{"formula": "HfW₁₁Mo₉C₂₁", "sg": "P31m", "xc": "r²SCAN+SOC", "near-Fermi-level density of states (DOS, window half-width ≈ 0.4 eV) [states/eV per atom]": 0.229}
{"formula": "Ni8P", "sg": "I4/mmm", "xc": "DFT-PBEsol", "lowest zone-centre optic mode frequency (negative when imaginary) [cm-1]": 149.9}
{"formula": "MoTe₂", "case": "Al on the Mo site in a sheet, 25% Al", "xc": "DFT-PBEsol", "remark": "doubtful: the moment doesn't fit the electron count, so bands are partly filled on this k-mesh", "net spin magnetic moment per cell [μ_B]": 1.119, "maximum spin magnetic moment on a single atom [μ_B]": 0.241}
{"formula": "MgPb5Cu4In4", "sg": "C2/m", "xc": "DFT-r2SCAN", "remark": "doubtful: it includes the strain energy of another functional's geometry", "formation energy referenced to the Cmmm phases of Mg₃Cu₂In₂ and Pb₃Cu₂In₂ [meV/atom]": -12.75}
{"formula": "YPt4Ge", "sg": "Pmma", "case": "(001) surface, 13.7 Å film", "xc": "DFT-HSE06", "remark": "doubtful: it includes the strain energy of another functional's geometry", "surface energy [J/m2]": 1.0}
{"formula": "RuCu₃Al₈", "sg": "Pm3̄m", "xc": "DFT (LDA)", "near-Fermi-level density of states (DOS, window half-width ≈ 0.4 eV) [states/eV per atom]": 0.417}
{"formula": "TiCu₂(101̄0) slab", "sg": "P6/mmm", "case": "14.5 Å film", "xc": "DFT (LDA)", "near-Fermi-level density of states (DOS, window half-width ≈ 0.2 eV) [states/eV per atom]": 0.831}
{"formula": "MgZn₂Ga₂O₆", "sg": "Cm", "xc": "HSE06@PBE", "calculated energy band gap [eV]": 3.0}
{"formula": "CdSn₃Te₄", "sg": "Pm3̄m", "xc": "DFT-PBEsol", "remark": "doubtful", "near-Fermi-level density of states (DOS, window half-width ≈ 0.4 eV) [states/eV per atom]": 0.187}
{"formula": "Ge3Si11C2", "sg": "P1", "xc": "DFT-r2SCAN", "cell parameter a [Å]": 3.654, "length of lattice vector b [Å]": 6.386, "lattice constant c [Å]": 12.71}
{"formula": "Hf₂Nb₃C₅", "sg": "C2/m", "case": "Ti on the Nb site (site 1 of 2), 1 in 9", "xc": "r²SCAN+SOC", "remark": "doubtful: it includes the strain energy of another functional's geometry", "ΔE_sub [eV]": -0.6}
{"formula": "AlGeP", "sg": "P3m1", "xc": "PET-OMAD-S+D3(BJ) (machine-learned potential)", "lowest zone-centre optic mode frequency (negative when imaginary) [cm-1]": 65.21}
{"formula": "Cu₇Al₃(100) slab", "sg": "C2/m", "case": "19.2 Å film", "xc": "HISS", "remark": "doubtful: it includes the strain energy of another functional's geometry", "surface energy [J/m2]": 1.7}
{"formula": "Ba₂YSnO₆", "sg": "Fm3̄m", "case": "F on the O site, 1 in 18", "xc": "DFT (LDA)", "remark": "doubtful: it includes the strain energy of another functional's geometry", "ΔE_sub [eV]": -3.3}
{"formula": "alpha-Si3N4", "sg": "P31c", "case": "Se substituting for Si (site 1 of 2), 1 in 12", "xc": "SOGGA", "ΔE_sub [eV]": 7.5}
{"formula": "SrNiS₂O", "sg": "Cmcm", "xc": "DFT-r2SCAN", "remark": "doubtful: the cell and its end members may not have kept one structure", "formation energy referenced to the P63/mmc phases of SrNiO₃ and SrNiS₃ [meV/atom]": 37.96}
{"formula": "CaAu₂SiGe", "sg": "Fmm2", "xc": "DFT (LDA)", "near-Fermi-level density of states (DOS, window half-width ≈ 0.4 eV) [states/eV per atom]": 0.298}
{"formula": "Ti₅NbCN₅", "sg": "P3m1", "xc": "revTPSS", "remark": "doubtful: the k-mesh, or the interpolation on it, may be too coarse", "near-Fermi-level density of states (DOS, window half-width ≈ 0.4 eV) [states/eV per atom]": 0.376}
{"formula": "Pb₃Sn₃SSe₅", "sg": "P3m1", "case": "neutral S interstitial, 36-atom cell", "xc": "HISS", "calculated largest Eg near the Fermi energy [eV]": 0.803, "calculated HOMO-LUMO gap [eV]": 0.803}
{"formula": "HfPtGe", "sg": "Pnma", "xc": "DFT-r2SCAN", "cell parameter a [Å]": 6.628, "length of lattice vector b [Å]": 3.966, "lattice constant c [Å]": 7.665, "experiment": "a = 6.604, b = 3.952, c = 7.63 Å (X-ray diffraction, on the paper's own axes)"}
{"formula": "Sc₂InAlN₄", "sg": "P4mm", "xc": "MS-PBEl", "hole effective mass mh* harmonically averaged over directions [mₑ]": 0.569}
{"formula": "Nb4AlC2P", "sg": "P-6m2", "case": "neutral Al-on-Nb antisite (site 1 of 2), 32-atom cell", "xc": "DFT-r2SCAN", "average outward breathing displacement of the defect's nearest neighbours [Å]": -0.082, "largest atomic shift in the host crystal [Å]": 0.082}
{"formula": "Sc₉ZrIn₂", "sg": "P4/mmm", "case": "Y on the Sc site (site 1 of 4), 1 in 18", "xc": "DFT-HSE06", "near-Fermi-level density of states (DOS, window half-width ≈ 0.4 eV) [states/eV per atom]": 0.976}
{"formula": "Cd₂HgSeTe₂", "sg": "P3m1", "case": "Zn on the Hg site (next to 4 Te), 25% Zn", "xc": "DFT-HSE06", "calculated largest Eg near the Fermi energy [eV]": 0.399, "calculated HOMO-LUMO gap [eV]": 0.399}
{"formula": "Mg₂PdSn₂(001) slab", "sg": "I4₁/amd", "case": "9.8 Å film", "xc": "HISS", "calculated energy band gap [eV]": 0.0}
{"formula": "CoNiZnGe", "sg": "F4̄3m", "xc": "r²SCAN+rVV10", "magnetic moment per atom [μ_B/atom]": 0.4}
{"formula": "KNa₂VO₄(100) slab", "sg": "I4̄2m", "case": "14.3 Å film", "xc": "DFT-HSE06", "calculated energy band gap [eV]": 5.0}
{"formula": "NbMo", "sg": "Fd-3m", "case": "(311) surface, 7.7 Å film", "xc": "r²SCAN+rVV10", "surface energy [J/m2]": 3.4}
{"formula": "TiV₃(110) slab", "sg": "Cmcm", "case": "9.9 Å film", "xc": "MEAM (force field)", "surface energy [J/m2]": 2.9}
{"formula": "Ti₇VC₄", "sg": "R3m", "case": "neutral vacant C site (next to 6 Ti), 24-atom cell", "xc": "DFT-r2SCAN", "average outward breathing displacement of the defect's nearest neighbours [Å]": 0.023, "largest atomic shift in the host crystal [Å]": 0.089}
{"formula": "MgAg₂GeS₄", "sg": "I4̄", "case": "Sn on the Ge site, 1 in 5", "xc": "DSH+SOC", "calculated largest Eg near the Fermi energy [eV]": 2.897, "calculated HOMO-LUMO gap [eV]": 2.897}
{"formula": "Ag₄Zn₃", "sg": "I4/mmm", "xc": "vdW-DF2", "remark": "doubtful", "near-Fermi-level density of states (DOS, window half-width ≈ 0.4 eV) [states/eV per atom]": 0.295}